According to GGA-PBEsol, AgCu<sub>4</sub>NiSn<sub>2</sub> (Amm2) (ε<sub>biax</sub> = +0.5% in the (100) plane) has a unit cell dimension a of 4.331 Å, a unit-cell parameter b of 5.544 Å, a length of lattice vector c of 9.596 Å, a crystal density of 9.487 g cm⁻³, an average nearest-neighbor distance of 2.630 Å and a distance from nickel to the closest atom in its first coordination shell of 2.649 Å. In experiments on unstrained Ta2O5 (phase not stated), the density is 8.02 g/cm³. According to GGA-PBE, Ta2O5 (Pmmn) (-0.75% biaxial strain in the (100) plane) has a unit cell dimension a of 3.893 Å, a unit-cell parameter b of 13.03 Å, a length of lattice vector c of 3.876 Å, a crystal density of 7.466 g cm⁻³, an average nearest-neighbor distance of 1.943 Å and a distance from oxygen to the closest atom in its first coordination shell of 1.908 Å. At the GGA-PBEsol level, Y2GeSiO7 (C2/m) (-1% uniaxial strain along [100]) shows a unit cell dimension a of 10.57 Å, a unit-cell parameter b of 9.111 Å, a length of lattice vector c of 6.909 Å, a crystal density of 4.381 g cm⁻³, an average nearest-neighbor distance of 1.787 Å and a distance from germanium to the closest atom in its first coordination shell of 1.735 Å. At the PBE+D3(BJ) level, Sb<sub>4</sub>Se<sub>3</sub>Te<sub>3</sub> (Pm) shows a unit cell dimension a of 11.69 Å, a unit-cell parameter b of 4.110 Å, a length of lattice vector c of 12.19 Å, a crystal density of 6.278 g cm⁻³, an average nearest-neighbor distance of 2.774 Å and a lattice angle β of the conventional cell of 90.97 deg. According to GGA-PBEsol, MgZnSSe (P3m1) (+1.6% [0001] uniaxial strain) has a unit cell dimension a of 3.964 Å, a length of lattice vector c of 13.31 Å, a crystal density of 3.679 g cm⁻³, an average nearest-neighbor distance of 2.406 Å, a distance from selenium to the closest atom in its first coordination shell of 2.450 Å and a longest Se bond length in the first coordination shell of 2.598 Å. When NaNO2 (Imm2) is measured, a = 3.502, b = 5.379, c = 5.521 Å (30 K, diffraction, on the paper's own axes). When unstrained NaNO2 (Imm2) is measured, the density is 2.168 g/cm³ (given as specific gravity). At the GGA-PBEsol level, sodium nitrite (Imm2) (-0.8% [001] uniaxial strain) shows a unit cell dimension a of 3.556 Å, a unit-cell parameter b of 5.423 Å, a length of lattice vector c of 5.477 Å, a crystal density of 2.170 g cm⁻³, an average nearest-neighbor distance of 1.567 Å and a distance from oxygen to the closest atom in its first coordination shell of 1.267 Å. According to PBE+U, Cr3PO7 (R3m) has a unit cell dimension a of 8.081 Å and a length of lattice vector c of 7.044 Å. At the GGA-PBEsol level, NbPdCo2Si4 (Pm) (at 8 GPa) shows a unit cell dimension a of 4.467 Å, a unit-cell parameter b of 3.783 Å, a length of lattice vector c of 5.812 Å, a crystal density of 7.282 g cm⁻³, an average nearest-neighbor distance of 2.332 Å and an average of the 16 shortest interatomic distances from the Nb site of 2.863 Å. According to GGA-PBE, ZnSnPAs (I2<sub>1</sub>2<sub>1</sub>2<sub>1</sub>) has a unit cell dimension a of 5.800 Å, a unit-cell parameter b of 5.830 Å, a length of lattice vector c of 11.70 Å, a crystal density of 4.870 g cm⁻³, an average nearest-neighbor distance of 2.469 Å and a distance from arsenic to the closest atom in its first coordination shell of 2.494 Å. At the GGA-PBEsol level, PbHgSeTe (P4/mmm) (at 4 GPa) shows a unit cell dimension a of 4.271 Å, a length of lattice vector c of 5.802 Å, a crystal density of 9.641 g cm⁻³, an average nearest-neighbor distance of 2.901 Å, a distance from mercury to the closest atom in its first coordination shell of 2.901 Å and a longest Hg bond length in the first coordination shell of 3.020 Å. Measurements on Gd5Fe2B6 (R-3m) find a = 5.424, c = 23.44 Å (298 K). According to PBE+U, Gd<sub>5</sub>Fe<sub>2</sub>B<sub>6</sub> (R-3m) has a unit cell dimension a of 5.443 Å and a length of lattice vector c of 23.57 Å. According to rVV10, Ge<sub>2</sub>C<sub>3</sub> (R3m) has a unit cell dimension a of 2.923 Å, a length of lattice vector c of 47.38 Å, a crystal density of 5.152 g cm⁻³, an average nearest-neighbor distance of 1.804 Å, a distance from germanium to the closest atom in its first coordination shell of 1.875 Å and a longest Ge bond length in the first coordination shell of 2.556 Å.